Computed values

Within PBEsol, MgCdHg₂S₄ (R3m) is found to have a volume of 24.6 Å3/atom. 10H-ZnS (P63mc) (+0.75% shear strain between [11-20] and [1-100]) was studied in r2SCAN, where its conduction-band effective mass equals 0.20 m0. Experiment gives unstrained ZnS (phase not stated) an electron mass of 0.28 m_e (300 K). Cu₂TiF₆ (P3̄1m) was studied in rMS-RPBEl, where its formation enthalpy equals -2.08 eV/atom. scheelite LuVO₄ was studied in mTASK, where its conduction-band effective mass equals 2.39 m0. RhPdP (P4/nmm) was studied in r2SCAN, where its elastic stiffness coefficient c33 equals 350.7 GPa, its elastic stiffness coefficient c44 equals 36.55 GPa, its isotropic Poisson ratio (VRH) equals 0.348, its longitudinal sound speed in the polycrystalline material equals 5.296 km s⁻¹, its polycrystalline transverse sound velocity equals 2.554 km s⁻¹ and its θD from the mean sound velocity equals 351.4 K. ScTa₂Ga₄ (I4/mmm) (under biaxial strain of -0.75% in the (001) plane) was studied in LDA+SOC, where its volume equals 16.2 Å3/atom. InCuGa₂O₄ (P6̄m2) was studied in r2SCAN, where its formation enthalpy equals -1.60 eV/atom. PbLaN (P4/nmm) was studied in SG4 (remark: without LO-TO splitting), where its highest phonon wavenumber at q = 0 (without LO–TO splitting) equals 461 cm⁻¹. Ta₂Re₂STe₇ (P3m1) was studied in r2SCAN+rVV10, where its crystal density equals 8.999 g cm⁻³, its mean nearest-neighbour distance equals 2.693 angstrom, its unit-cell edge length a equals 3.609 angstrom, its lattice parameter c equals 27.16 angstrom and its average distance from the Ta site to the atoms in its nearest-neighbour shell equals 2.690 angstrom. Within HSE06, V₂CrS₄Se₂ (P3m1) (+2.25% biaxial (0001) strain at constant perpendicular cell length) is found to have a theoretical energy gap of 0.00 eV. Within rVV10, C4H4GaI3N2 (P-1) is found to have a volume of 19.1 Å3/atom. In the lab, C4H4GaI3N2 (P-1) shows a volume of 19.56 Å³/atom (123 K, diffraction). Within r2SCAN, CaScIn6 (P4/mmm) is found to have an average DOS within approximately ±0.2 eV of the Fermi level of 0.499 states/eV per atom.